Calculated properties

VAl2W3 [P4/mmm] was studied in AM05, where its V/N equals 15 Å³/atom.
Within PET-MAD-S 1.6 (machine-learned potential), GaHCl [I4/mmm] is found to have a V/N of 25 Å³/atom.
Within r2SCAN meta-GGA, Sr4As2ClBr [P2/m] (+2% biaxial strain in the (100) plane, other dimensions held) (remark: without LO-TO splitting) is found to have a top zone-centre optical mode of 170 cm^-1.
Within WC, K2NaLiSSe [Pmm2] is found to have a theoretical energy band gap of 2.5 eV.
Within HSE06 hybrid DFT, WMoIrRh [Pmmm] is found to have a density of electronic states g(E) within roughly 0.2 eV on either side of the Fermi level of 0.363 states/eV per atom and an average band velocity magnitude at E_F of 8.848 10⁵ m/s.
Within WC, MnGa4 [Im-3m] (external pressure of 8 GPa) is found to have a density of electronic states g(E) within roughly 0.4 eV on either side of the Fermi level of 0.415 states/eV per atom and a largest local spin magnetic moment μ_spin of 0.881 Bohr magnetons. In the lab, MnGa4 (Im-3m) shows an ordered moment of 0.8 μB (for Mn, at 1.5 K, by neutron powder diffraction, on a polycrystal).
Within LDA (VWN), MoNi2Si2 [P4/mbm] is found to have a density of electronic states g(E) within roughly 0.2 eV on either side of the Fermi level of 0.159 states/eV per atom.
Cd3MgS3Te [R3m] was studied in DFT (PBEsol), where its conduction-band effective mass equals 0.14 mₑ.